Computed values

tetragonal silver gallium sulfide / GGA-PBEsol / volume 21.2 Å³/atom; vs expt.: volume 21.15 Å³/atom (diffraction)
InBN2 (P3m1) / GW (G0W0 from PBE) / theoretical band gap 1.59 eV